At the r2SCAN meta-GGA level, beta-Nb₂C shows a resistivity at 300 K of a square wire 8 nm wide in r2SCAN, with any correction for spin-orbit coupling of 47.5 μΩ cm, a Drude lifetime of the electrons at 300 K in r2SCAN, with any correction for spin-orbit coupling of 13.2 fs, a phonon-limited resistivity at 77 K by Ziman's formula of 4.33 μΩ cm, a plasma energy in r2SCAN, with any correction for spin-orbit coupling of 3.13 eV, a rise of the phonon-limited resistivity with temperature at 300 K in r2SCAN, with any correction for spin-orbit coupling of 0.400 % per K and a ratio of the highest to the lowest resistivity by direction in r2SCAN, with any correction for spin-orbit coupling of 1.41. At the r2SCAN meta-GGA level, the (001) surface of BiAlTeCl4 in I-4 shows a surface energy of 0.11 J/m². At the r2SCAN meta-GGA level, Ta₂Fe₃Ga(11-20) surface in P6₃/mmc shows a surface energy of 2.56 J/m². According to r2SCAN meta-GGA, LiLa₅Si₄ON₁₀ in P1 has a volume of 13.7 Å³ per atom. According to HSE06 hybrid DFT, Li₂ZrTeO₆ in R3 has a static dielectric constant of 20.3. At the AMSET without the carriers' screening of phonons (r2SCAN's bands fitted to HSE06's, with spin-orbit coupling) level, NaP₅ in Pnma shows a mobility of holes at 600 K by AMSET of 5 cm²/(V s), a peak power factor with holes at 600 K by AMSET of 5.6 μW/(cm K²), a Seebeck coefficient with 10¹⁹ holes per cm³ at 600 K by AMSET of 453 μV/K, a peak figure of merit with holes at 600 K for an assumed lattice of 0.30, a mobility of holes at 600 K by AMSET along the second-best axis of 5 cm²/(V s) and a rate at which polar phonons scatter holes in the pure crystal at 600 K of 429.7 per ps. At the DD-r2SCANH with spin-orbit coupling level, AgCdAlTe₃ in I-42d shows a calculated band gap of 1.82 eV. At the r2SCAN+U level, Ca₂GeVO₆ in P2₁/c shows a formation energy of -2.75 eV per atom. At the r2SCAN meta-GGA level, Ca2Hf3O8 in C2/m shows an electronic permittivity by r2SCAN of 3.60. According to r2SCAN meta-GGA, AgCuCdGeSe₄ in I-4 has a density of 5.65 g/cm³, an energy above competing phases of 7 meV/atom and a cohesive energy of 3.12 eV/atom. At the r2SCAN+rVV10 level, Hf₄PdC₃ in P6₃/mmc shows a density of 12.73 g/cm³, an energy above competing phases of 52 meV/atom, a cohesive energy of 7.77 eV/atom and a states at Fermi level of 0.37 per eV per atom. At the r2SCAN meta-GGA level, MgAuGa in P-62m shows a formation energy of -0.45 eV per atom. According to r2SCAN meta-GGA, Sr₂AgAl₃ in Cm has a resistivity at 300 K of 48.8 μΩ cm. According to HSE06 hybrid DFT, RbAlSi₃O₈ in P-1 has a calculated least direct gap of 6.88 eV. At the r2SCAN+rVV10 level, the (0001) surface of Sb3Te2 in P-3m1 shows a surface energy of 0.21 J/m². At the HSE06 hybrid DFT level, RbScO2 in R-3m (temperature: 300) shows a lattice thermal conductivity along c at 300 K by the Boltzmann equation in HSE06 of 5.93 W/(m K). At the r2SCAN+rVV10 level, Nb₃SeS₃ in P2₁/m shows a volume of 19.7 Å³ per atom. At the r2SCAN meta-GGA level, ZnSiAsP in I2₁2₁2₁ shows a lattice thermal conductivity along a at 300 K by the Boltzmann equation in r2SCAN of 20.73 W/(m K), a lattice thermal conductivity along b at 300 K by the Boltzmann equation in r2SCAN of 20.52 W/(m K), a lattice thermal conductivity along c at 300 K by the Boltzmann equation in r2SCAN of 18.49 W/(m K), a free path beyond which half of the heat is carried at 300 K by the Boltzmann equation in r2SCAN of 322.5 nm, a mean lattice thermal conductivity with one isotope of each element at 300 K by the Boltzmann equation in r2SCAN of 20.58 W/(m K) and a share of the heat-carrying phonons' scattering that is by four-phonon collisions at 300 K by the Boltzmann equation in r2SCAN of 6.3 %. At the r2SCAN+rVV10 level, Ca₃HgO₄(011) surface in Pmmn shows an ionization potential of 4.35 eV. At the r2SCAN meta-GGA level, FeIr₇ in Fm-3m shows a formation energy of -0.07 eV per atom. According to r2SCAN meta-GGA, NaCuGe in I4/mmm has a density of 4.56 g/cm³, an energy above competing phases of 11 meV/atom, a cohesive energy of 3.08 eV/atom and a states at Fermi level of 0.16 per eV per atom. At the r2SCAN, from the optical spectrum level, NdCu2Si2 in I4/mmm shows a plasma energy of the free electrons of 5.26 eV. At the r2SCAN+rVV10 level, Bi4O5I2 in P21/c shows a density of 7.28 g/cm³, an energy above competing phases of 74 meV/atom and a cohesive energy of 3.66 eV/atom. At the r2SCAN+rVV10, from the Fermi surface level, orthorhombic PdGe shows a mean plasma frequency of 5.18 eV. At the phonons at Γ and the response to a field (r2SCAN) level, ZrSnTe₄ in Cmc2₁ shows a static permittivity, as AMSET was given it of 14.7 and a polar phonon's effective energy of 15 meV. According to HSE06 with independent particles, at long wavelengths, Bi₃SbO₇ in P-1 has a long-wave birefringence by independent particles on HSE06's bands of 0.075 and a long-wave refractive index by independent particles on HSE06's bands of 2.20. At the r2SCAN meta-GGA level, GdNi in Cmcm shows a largest atomic moment of 7.16 μB, a magnetisation of 2.13 T, a size of the spin polarisation at Fermi level of 12 % and a lead of parallel spins over the best other order of 9 meV per magnetic atom. Experiment gives it a saturation moment per atom of 3.6 μB (orthorhombic CrB type, earlier magnetization measurement). At the r2SCAN meta-GGA level, BeCdSn₂As₄(121) surface in I-4 shows a surface energy of 0.65 J/m². At the AMSET without the carriers' screening of phonons (r2SCAN's bands fitted to HSE06's, with spin-orbit coupling) level, InAlSb₂ in P-4m2 shows a mobility of holes at 600 K by AMSET of 145 cm²/(V s), a peak power factor with holes at 600 K by AMSET of 31.9 μW/(cm K²), a Seebeck coefficient with 10¹⁹ holes per cm³ at 600 K by AMSET of 323 μV/K, a peak figure of merit with holes at 600 K for an assumed lattice of 0.93, a mobility of holes at 600 K by AMSET along the second-best axis of 151 cm²/(V s) and a rate at which polar phonons scatter holes in the pure crystal at 600 K of 27.1 per ps. At the r2SCAN meta-GGA level, TbPd₂Si₂ in I4/mmm (remark: 4f moments left out) shows a net magnetic moment of 0.00 μB per atom. At the HSEsol level, Ag₂Ga₂Te₃Se in C2 shows a static dielectric constant of 10.7. At the r2SCAN meta-GGA level, Ba₅Ag₆ in Cmmm shows a volume of 34.9 Å³ per atom.